HSE06 predicts that Ta₃RuN₄ (space group P3̄m1) (on the lattice of Mo3RuN4) has a calculated energy gap of 0.00 eV.

r2SCAN gives Cu₂HgTiTe₄ (space group I4̄2m) a minimum optical phonon frequency ω_min at the Γ point (imaginary modes negative) of 34.56 1/cm.

HSE06 predicts that GaSn₃C₃N (space group Pm) has a calculated energy gap of 1.38 eV.

PBEsol predicts that Cu2ZnSnSeTe3 (space group Cm) (+1% biaxial strain in the (001) plane) has a minimum optical phonon frequency ω_min at the Γ point (imaginary modes negative) of 50.26 1/cm.

HSE06 gives LaAuSO₂ (space group P2₁) (-2.4% biaxial strain in the (001) plane) a calculated energy gap of 2.25 eV.

HSE06 predicts that In₂Al₂N₃As (space group Pmm2) (on the lattice of Ga2Al2N3As) has a calculated energy gap of 0.00 eV.

PET-OMat-S (machine-learned potential) predicts that Mg₃Y₃IrSi₂ (space group P6̄2m) has a formation energy from the elements of -0.65 eV per atom.

HSE06 predicts that cubic calcium stannate has a ρ of 5.296 g/cc, a mean NN distance of 2.175 Å, a lattice parameter a of 4.017 Å and an average Ca-site bond length (12 nearest neighbors) of 2.841 Å. In the lab, it shows a = 3.8 Å (diffraction). In the lab, CaSnO3 (perovskite type, Pnma) shows a density of 5.572 g/cm³ (X-ray cell volume).

SevenNet-l3i5 (machine-learned potential) gives B₇P₂Bi₃Sb₂ (space group R3m) (at 2.5 GPa) (remark: without LO-TO splitting) a maximum zone-center phonon frequency (no LO-TO splitting) of 749 1/cm.

r2SCAN gives Sc3Ru2Al (space group P4/mmm) a formation energy from the elements of -0.64 eV per atom.

r²SCAN+D3(BJ) gives TiSn₂Se₆ (space group C2/m) (-1.2% uniaxial strain along [010]) a volume per atom of 25.0 Å³/atom.

PBEsol predicts that Ag4TiSe4 (space group I-42m) has an elastic stiffness constant C33 of 60.51 GPa, an elastic stiffness constant C44 of 10.07 GPa, a VRH Poisson's ratio of 0.378, a longitudinal sound velocity v_l (polycrystalline) of 3.422 km/s, a polycrystalline shear wave velocity of 1.514 km/s and an elastic Debye temperature θ_D of 176.8 K.

PET-OMat-S (machine-learned potential) gives Sr₂CuZn (space group R3m) (on the lattice of Sr2PtZn) (remark: without LO-TO splitting) a maximum zone-center phonon frequency (no LO-TO splitting) of 153 1/cm.

r2SCAN gives In₃BN₂SbP (space group Cm) (remark: without LO-TO splitting) a maximum zone-center phonon frequency (no LO-TO splitting) of 822 1/cm.

r²SCAN+D3(BJ)-ATM gives LuGaO₃ (space group R32) (remark: without LO-TO splitting) a maximum zone-center phonon frequency (no LO-TO splitting) of 650 1/cm.

LDA predicts that SrZn₂SnGe (space group I4mm) has a calculated energy gap of 0.00 eV.

PBEsol predicts that PbCO₂Cl (space group C2/m) (+2% biaxial strain in the (010) plane, other dimensions held) has a calculated minimum direct band gap of 3.003 eV.

PBEsol predicts that Sc₂Cu₂C (space group R3̄m) has a ρ_0λ within the basal plane of 15.11 10⁻¹⁶ Ω m², a c-axis resistivity–mean free path product of 21.07 10⁻¹⁶ Ω m², a VRH Poisson's ratio of 0.340, a longitudinal sound velocity v_l (polycrystalline) of 5.497 km/s, a polycrystalline shear wave velocity of 2.705 km/s and an elastic Debye temperature θ_D of 367.2 K.

HSE06 gives NbPt2Ag (space group P4/mmm) a formation energy from the elements of -0.40 eV per atom.

r²SCANh predicts that Sr₃Ga₂O₆ (space group I4/mmm) has a calculated energy gap of 2.61 eV.

PBEsol gives Hg₂Zn₄TeSSe₄ (space group C2) a hole conductivity effective mass (directional harmonic mean) of 0.096 mₑ, a VRH shear modulus G of 22.31 GPa, an E_VRH of 59.42 GPa, an ω_max(Γ) of the simulation cell of 291.0 1/cm, an energy relative to the composition-weighted average of HgZn₂SSe₂ and HgZn₂TeSe₂ in their Imm2 forms of 0.839 meV/atom and a VRH Poisson's ratio of 0.332.

GFN1-xTB (tight binding) predicts that Ag₃CuCl₄ (space group I4̄2m) (+3.6% biaxial strain in the (100) plane) has a minimum optical phonon frequency ω_min at the Γ point (imaginary modes negative) of 42.75 1/cm.

LDA gives 2H-molybdenum ditelluride (space group P6₃/mmc) (+4.5% shear strain between [1-100] and [0001]) a total energy per atom referenced to zero strain of 3.829 meV/atom and a shear component of the stress tensor of 1.066 GPa.

PET-OMAD-S (machine-learned potential) predicts that MgCaScIn (space group F4̄3m) has a VRH shear modulus G of 25.17 GPa, an E_VRH of 63.67 GPa, an elastic stiffness constant C11 of 58.66 GPa, an elastic stiffness constant C12 of 38.37 GPa, an elastic stiffness constant C44 of 45.47 GPa and a VRH Poisson's ratio of 0.265.